At the rev-vdW-DF2 level, Sn$_{2}$OF$_{2}$ [C2/m] ((100) in-plane biaxial strain of -0.8%) (remark: doubtful: the cell may not be fully relaxed) shows a calculated minimum direct band gap of 2.531 eV.

According to HSE03, 2H-copper(I) gallium oxide has a calculated energy gap of 2.17 eV. Experiment gives CuGaO2 (delafossite) an optical gap of 3.6 eV (direct absorption edge).

At the PBE+D3(BJ) level, Bi$_{2}$S$_{3}$ (bismuth sulphide) [Pnma] (+2% [010] uniaxial strain) shows a calculated minimum direct band gap of 1.183 eV. In the lab, Bi2S3 (Pnma) shows a smallest direct gap of 1.7 eV (electrodeposited film).

At the HSE06@PBE level, InGa$_{3}$O$_{6}$ [R3] ((0001) in-plane biaxial strain of +1.5%) shows a calculated minimum direct band gap of 3.983 eV. Measurements on In0.5Ga1.5O3 (alloy, monoclinic beta-Ga2O3 type (dominant), C2/m) find a band gap of 4.55 eV (film).

According to SevenNet-l3i5 (machine-learned potential), Cr$_{2}$PI [Pmn2$_{1}$] (remark: doubtful) has a formation energy per atom of -0.20 eV/atom.

According to DFT (PBEsol), Ga5AlAs5Sb [P3m1] has a compression modulus of 65 GPa.

According to HSEsol, VSSe [P$\bar{6}$m2] (FM ordering) has a maximum atom-resolved spin moment of 1.185 Bohr magnetons.

According to r2SCAN meta-GGA, SnSi$_{7}$C$_{8}$ [P3m1] ((0001) in-plane biaxial strain of -1.2%) has an average electron effective mass of 0.39 mₑ.

At the r2SCAN meta-GGA level, MgCdHgTe$_{3}$ [P3m1] shows a V/N of 34.8 Å^3/atom.

According to DFT (PBEsol), InGaPSb [R3m] (+2.25% uniaxial strain along [0001], other dimensions held) has an average nearest-neighbor distance of 2.575 angstrom, a shortest In–X distance (X in the first shell) of 2.563 angstrom and a maximum distance from In to its first-shell neighbors of 2.746 angstrom.

At the rev-vdW-DF2 level, ZrS$_{2}$ (zirconium disulphide) [Pca2$_{1}$] (-1.5% [100] uniaxial strain) shows a hole effective mass (harmonic mean over directions) of 0.421 mₑ.

At the MACE-MPA-0 (machine-learned potential) level, YZr$_{2}$Ni$_{3}$Al$_{3}$ [Imm2] shows a V/N of 16.7 Å^3/atom.

According to DFT (PBEsol), SnTiO$_{2}$Se [Pmm2] has a density ρ of 5.351 g cm⁻³, an average nearest-neighbor distance of 2.121 angstrom, a lattice constant a of 3.662 angstrom, a unit-cell parameter b of 5.074 angstrom and an average Sn-site bond length (2 nearest neighbors) of 2.704 angstrom.

At the MACE-MPA-0 (machine-learned potential) level, BaSnHf$_{2}$O$_{6}$ [Pmm2] (remark: without LO-TO splitting) shows an ω$_{max}$(Γ) of 689 cm⁻¹.

At the GW (G₀W₀@PBE) level, cuprite red copper oxide shows a calculated minimum direct band gap of 0.788 eV. Experiment gives Cu2O (Pn-3m) a band gap of 2.0 eV (cuprite).

According to PET-MAD-S 1.6 (machine-learned potential), HgZn$_{3}$S$_{2}$Te$_{2}$ [P3m1] ((0001) in-plane biaxial strain of -2%) has a V/N of 24.9 Å^3/atom.

According to CHGNet 0.3.0 (machine-learned potential), Sr3HfSnO7 [I4mm] has a V/N of 14.9 Å^3/atom.

According to PET-MAD-S 1.6 (machine-learned potential), SrHfSb$_{2}$S$_{2}$ [P4mm] has a V/N of 24.2 Å^3/atom.

At the DFT (PBEsol) level, Gd$_{2}$GeSi [Amm2] ((001) in-plane biaxial strain of -0.8%) shows a V/N of 21.8 Å^3/atom.

At the PBE+U level, KEuHfWO$_{6}$ [F$\bar{4}$3m] (remark: doubtful) shows a near-Fermi-level density of states (DOS, window half-width ≈ 0.2 eV) of 0.207 states/eV per atom and a spin polarisation near the Fermi level of 0.69 %.

According to DFT (PBEsol), Na$_{2}$SnPbI$_{6}$ [P4/m] (remark: doubtful: it includes the strain energy of another functional's geometry) has a formation energy per atom of -0.91 eV/atom.

At the PET-OMAD-S (machine-learned potential) level, Ag$_{2}$In$_{2}$NF [P4mm] (under 10 GPa) shows a V/N of 14.8 Å^3/atom.

According to DFT (PBE), PbSiBi2 [P3m1] has a density ρ of 9.062 g cm⁻³, an average nearest-neighbor distance of 3.020 angstrom, a lattice constant a of 3.847 angstrom, a lattice constant c of 9.340 angstrom and an average Si-site bond length (3 nearest neighbors) of 2.786 angstrom.

According to HSE06 hybrid DFT, Li3PO4 [Pmn21] (on the lattice of Li3VO4) has a calculated energy gap of 7.37 eV. In experiments on unstrained Li3PO4 (Pnma), the optical gap is 8.16 eV (single crystal, 293 K, optical absorption edge at K = 100 cm-1).